Simulation summary

SrGeTeS<sub>6</sub> [P312] was studied in HSE06@PBE, where its calculated band-gap energy equals 0.93 eV.
AgPd<sub>6</sub>AuSn<sub>4</sub> [P-3m1] (at 6 GPa) was studied in DFT-PBE, where its average volume per atom equals 17.1 Å^3/atom.
Within DFT-PBE, GdZnPb [P6<sub>3</sub>/mmc] is found to have a heat of formation of -0.35 eV per atom.
A free-standing 2D crystal of SnSe (tin monoselenide) (+1.5% equibiaxial in-plane strain) was studied in PET-OMat-S (machine-learned potential), where its ΔE vs. the undeformed cell equals 4.661 meV/atom and its average in-plane stress σ<sub>2D</sub> (+ tensile, − compressive) equals 1.028 N/m.
cubic boron arsenide was studied in rev-vdW-DF2, where its calculated band-gap energy equals 1.19 eV. When it is measured, the band gap is 1.82 eV (zincblende).
Within DFT-PBEsol, cubic perovskite potassium niobium oxide (under biaxial strain of +0.75% in the (001) plane) is found to have an average volume per atom of 12.8 Å^3/atom. Experiment gives unstrained KNbO3 (P4mm) a volume of 12.98 Å³/atom (diffraction).
A free-standing 2D crystal of PbSe (lead(II) selenide) was studied in HSE06@PBE, where its ionization energy equals 4.59 eV.
Within PBE+D3(BJ), ScAgBr<sub>4</sub> [P2/m] (-0.8% uniaxial deformation along [001]) (remark: doubtful) is found to have an electron effective mass of 1.51 m_e.